TiTaCoAl5 (space group P4/mmm, tetragonal) | PET-OMat-S (machine-learned potential) (remark: not the ground state) | elastic constant C44: 75.66 GPa | Poisson's ratio (Hill average): 0.281 | longitudinal speed of sound in a polycrystal: 5.819 km/s | transverse speed of sound in a polycrystal: 3.209 km/s | elastic Debye temperature: 427.8 K
InAl3N3As (space group Pm, monoclinic) | r²SCAN | lattice constant a: 5.395 Å | lattice constant b: 3.391 Å | lattice constant c: 6.149 Å | density: 4.615 g/cm³ | mean distance to the nearest neighbour: 1.982 Å | β of the conventional cell: 90.61 °
CuCoS2 (space group P2_1/m, monoclinic) | r²SCAN | calculated band gap: 0.5 eV
VRuAs (space group F-43m, cubic) | r²SCAN | lattice constant a: 5.755 Å | density: 7.908 g/cm³ | mean distance to the nearest neighbour: 2.492 Å
Ba2In3Sn (space group Cm, monoclinic) | r2SCAN+SOC | density of states within about 0.2 eV of the Fermi level: 0.385 states/eV per atom
Li2TlAsS4 (space group I-42m, tetragonal) | LDA (remark: without LO-TO splitting) | highest zone-center phonon frequency: 387 cm⁻¹
CaRu2Sb2 (space group I4/mmm, tetragonal) | r²SCAN | resistivity times mean free path, ρλ (along c): 16.59 10⁻¹⁶ Ω m²
Ta2InC (space group P63/mmc) | GGA-PBEsol | formation energy: -0.5 eV per atom
Ti2ZnN MAX phase, +2.4% uniaxial strain along [1-100], other dimensions held | r²SCAN | mean distance to the nearest neighbour: 2.260 Å | shortest distance from N to its first shell of neighbours: 2.071 Å | longest distance from N to its first shell of neighbours: 2.097 Å
LaNiO2 (space group P4/mmm, tetragonal), -3% biaxial strain in the (100) plane | GGA-PBEsol | lattice constant c: 3.255 Å | density: 7.843 g/cm³ | mean distance to the nearest neighbour: 2.059 Å | shortest distance from O to its first shell of neighbours: 1.883 Å | longest distance from O to its first shell of neighbours: 1.983 Å | strain normal to the (100) plane: 2.160 % [experimental value: unstrained LaNiO2 (infinite-layer tetragonal, P4/mmm): a = 3.958, c = 3.363 Å (300 K, powder XRD)]
Cd2SnO4 (space group Pbam, orthorhombic), +2.25% uniaxial strain along [001], other dimensions held | GW (G₀W₀@HSE06) | calculated band gap: 2.0 eV
NaZnSO4F (space group C2/c, monoclinic) | evGW@r2SCAN | calculated band gap: 8.8 eV
VWAuPt (space group Pmmm, orthorhombic) | PET-OMat-S (machine-learned potential) | shear modulus (Hill average): 86.87 GPa | Young's modulus (Hill average): 230.9 GPa | Poisson's ratio (Hill average): 0.329 | longitudinal speed of sound in a polycrystal: 4.497 km/s | transverse speed of sound in a polycrystal: 2.270 km/s | elastic Debye temperature: 304.3 K
Mg2ZnO3 (space group I4/mmm, tetragonal), +1.6% uniaxial strain along [001] | AM05 | volume: 10 Å³ per atom
KRbMg3GeP4 (space group P2, monoclinic), +1.2% uniaxial strain along [001] | PET-MAD-S 1.6+D3(BJ) (machine-learned potential) | lowest optical phonon at the zone centre (negative if imaginary): 62.26 cm⁻¹
BeZnS2 (space group P-4m2, tetragonal), -3% biaxial strain in the (001) plane | r²SCAN | strain normal to the (001) plane: 2.906 %